- ordered In0.625Al0.375P (space group Cm, #8): DFT-HSE06 calculated widest gap near the Fermi level 2.168 eV, calculated gap between filled and empty levels 2.168 eV
- Ga2Al4As5Sb (space group R3, #146): DFT (LDA) calculated widest gap near the Fermi level 0.577 eV, calculated gap between filled and empty levels 0.577 eV
- CdZn6S7 (space group R3m, #160): DFT-HSE06 calculated widest gap near the Fermi level 2.774 eV, calculated gap between filled and empty levels 2.774 eV
- ordered In0.75Ga0.25Se (space group P-6m2, #187): GW (G0W0 from r2SCAN) calculated widest gap near the Fermi level 1.446 eV, calculated gap between filled and empty levels 1.446 eV
- LiNbTe2 (space group P6_3/mmc, #194): DD-r2SCANH calculated widest gap near the Fermi level 0.856 eV, calculated gap between filled and empty levels 0.856 eV
- InAl2B3N6 (space group Cm, #8), neutral Al vacancy (4-fold site), 36-atom cell: HSE12s (remark: doubtful: the moment doesn't fit the electron count, so bands are partly filled on this k-mesh) calculated widest gap near the Fermi level 1.412 eV, calculated gap between filled and empty levels 0.000 eV, net spin moment of the cell 2 μB, largest spin moment on one atom 0.585 μB
- MgCd2Zn4O7 (space group Cm, #8): DFT-HSE06 calculated widest gap near the Fermi level 2.255 eV, calculated gap between filled and empty levels 2.255 eV
- orthorhombic silicon(IV) sulfide: r2SCANh calculated widest gap near the Fermi level 3.807 eV, calculated gap between filled and empty levels 3.807 eV
- M-yttrium orthotantalate (space group C2/c, #15), Te atom occupying a Ta lattice site, 1 in 4: HISS (remark: doubtful) calculated widest gap near the Fermi level 2.453 eV; vs expt.: undoped YTaO4 (C2/c): band gap = 5.0 eV (transmittance)
- hexagonal β-CuCNS: rev-vdW-DF2 calculated widest gap near the Fermi level 1.978 eV, calculated gap between filled and empty levels 1.978 eV; vs expt.: band gap = 3.6 eV
- Ga3Al2As3Sb2 (space group Cm, #8), Te atom occupying an As lattice site (next to 1 Al and 3 Ga), 1 in 9: mTASK calculated widest gap near the Fermi level 1.648 eV, calculated gap between filled and empty levels 0.000 eV
- cesium hexafluoroiodate(V) (space group R-3, #148), S atom occupying a F lattice site, 1 in 18: DFT (LDA) calculated widest gap near the Fermi level 2.864 eV, calculated gap between filled and empty levels 0.410 eV
- B-Nb2O5 (space group C2/c), Pt substituting for Nb, 1 in 8: DD-RSH-CAM calculated widest gap near the Fermi level 3.821 eV, calculated gap between filled and empty levels 3.821 eV, net spin moment of the cell 1 μB, largest spin moment on one atom 0.814 μB; vs expt.: undoped Nb2O5 (amorphous): band gap = 3.4 eV
- La3NTe3 (space group C2/m, #12), O atom occupying a N lattice site, 1 in 4: DFT-HSE06 calculated widest gap near the Fermi level 1.788 eV, calculated gap between filled and empty levels 0.000 eV
- Cd3SSe2 (space group P3m1): DFT-HSE06 calculated widest gap near the Fermi level 1.560 eV, calculated gap between filled and empty levels 1.560 eV
- ordered Mg0.5Zn0.5O (space group Pm, #6): PBE0@PBE calculated widest gap near the Fermi level 4.530 eV, calculated gap between filled and empty levels 4.530 eV; vs expt.: Mg0.5Zn0.5O (alloy, P63mc): band gap = 4.5 eV (film)
- ordered K0.8Na0.2At (space group R-3m, #166), Te atom occupying an At lattice site (site 2 of 3), 1 in 15: rMS-RPBEl calculated widest gap near the Fermi level 2.472 eV, calculated gap between filled and empty levels 0.562 eV
- palmierite-type Ba3Nb2O8 (space group R-3m), Rh substituting for Nb, 1 in 4: DFT-HSE06 (remark: doubtful) calculated widest gap near the Fermi level 2.599 eV
- MgNiF5 (space group C2/c, #15), neutral O in an interstitial position, 28-atom cell: DFT-HSE06 (remark: not the ground state) calculated widest gap near the Fermi level 2.380 eV, calculated gap between filled and empty levels 2.380 eV, net spin moment of the cell 4 μB, largest spin moment on one atom 0.936 μB
- scandium orthoaluminate perovskite (space group Pnma, #62), Pb atom occupying a Sc lattice site, 1 in 8: DFT-HSE06 calculated widest gap near the Fermi level 2.998 eV, calculated gap between filled and empty levels 1.098 eV, net spin moment of the cell 1 μB, largest spin moment on one atom 0.331 μB
- MgCd3Hg3S7 (space group Cm, #8): DFT-HSE06 calculated widest gap near the Fermi level 1.438 eV, calculated gap between filled and empty levels 1.438 eV
- MgCu2SiS4 (space group Pmn2_1, #31), Rh atom occupying a Cu lattice site, 1 in 8: HISS (remark: doubtful) calculated widest gap near the Fermi level 2.833 eV; vs expt.: undoped MgCu2SiS4 (Pmn21): band gap = 3.2 eV (powder, UV/Vis/NIR diffuse reflectance)
- Y2GeCl2 (space group R-3m, #166), neutral Cl-on-Ge antisite defect, 35-atom cell: HSE06+D3(BJ) calculated widest gap near the Fermi level 0.752 eV, calculated gap between filled and empty levels 0.000 eV
- baddeleyite-type TiO2 (space group P21/c), Fe substituting for Ti, 1 in 16: DFT-PBEsol (remark: doubtful) calculated widest gap near the Fermi level 0.899 eV; vs expt.: undoped TiO2 (phase not stated): band gap = 3.0 eV (bulk)